Computed values

compound	symmetry	system	experiment	functional	remark	calculated band gap [eV]
YRu2GeSi	I4mm	ε_biax = +3% in the (001) plane	-	HSE12+SOC	-	0.00
Pd3Al intermetallic	Pm-3m	-	-	SCAN	-	0.00
potassium barium antimonide KBaSb	F-43m	-	-	WC	-	1.18
TaRhRuCu intermetallic	F-43m	-	-	HISS	-	0.00
cesium rubidium iodide CsRb2I3	P-3m1	-	-	HSE06	-	4.80
AlB2-type zirconium diboride	-	ε_biax = +0.5% in the (10-10) plane	-	MS1	-	0.00
calcium magnesium selenide Ca2MgSe3	P-3m1	fixed Ca2MgS3 cell	-	evGW0@r²SCAN	-	3.60
BeCdSeTe	Pmm2	uniaxially strained by +1.5% along [001]	-	HSE06	-	1.78
InSb3STe5	Pm	fixed BiSb3STe5 cell	-	HSE06+D3(BJ)	-	0.20
TaRhCo intermetallic	P6_3/mmc	ε_biax = +3% in the (0001) plane	-	PBEsol	-	0.00
Pt2CuAl intermetallic	Pmmm	-	-	HSE06	-	0.00
BaCaNi	P21/m	+2% uniaxial strain along [100]	-	PBEsol	-	0.00
SrInS2Cl	C2/m	fixed SrBiS2Cl cell	-	DD-r²SCANH	-	3.01
LaPtGa intermetallic	P6_3/mmc	-	-	HSE06	-	0.00
trigonal silver fulminate (AgNCO)	R-3	at 4 GPa	-	PBE0	-	5.13
Cs2Rb2BeAsP	R3m	ε_biax = +0.75% in the (0001) plane	-	HSE06	-	1.41
GaAl2B2N5	Cm	+5.4% shear strain between [001] and [010]	-	PBEsol	-	2.85
GaBNP	P3m1	at 2 GPa	-	MN12-SX	-	1.31
AgCuAlTe3	P1	on the lattice of AgMnAlTe3	-	optB86b-vdW	-	0.00
boron nitride (BN)	F-43m	uniaxially strained by -1% along [111]	unstrained BN (zincblende, F-43m): band gap = 6.17 eV	PBE0-1/3	-	7.23
Nb3Pt2 intermetallic	I4/mmm	-	-	LDA	-	0.00
MnFeInGa	Pmmm	-1% biaxial strain in the (010) plane	-	HSE06	-	0.00
UNI	P4/nmm	-	-	HSE06+D3(BJ)	doubtful	0.80
ordered Ge0.25Si0.75	R-3	+1% biaxial strain in (0001), no Poisson relaxation	-	r2SCAN	-	0.00
WAl2Cu intermetallic	P4/mmm	-	-	SG4	-	0.00
RuPSe	P21/c	+1.5% biaxial strain in the (001) plane	-	r2SCAN	-	0.43
Ba2H2Br3Cl	Pm	-	-	HSE06	-	5.88
cobalt distannide (CoSn2)	I4/mcm	uniaxially strained by +1.2% along [100]	-	LDA+SOC	-	0.00
ZrIn3 intermetallic	I4/mmm	-	-	LDA	-	0.00
strontium platinum arsenide SrPtAs	P-6m2	-	SrPtAs (P63/mmc): band gap = 0 eV (a metal, no gap)	BLYP	-	0.00
NaLi3B2F10	C2/m	+1% biaxial strain in (001), no Poisson relaxation	-	HISS	-	10.76
scandium titanium oxide Sc2TiO5	Cmcm	-	-	HSE06	-	4.92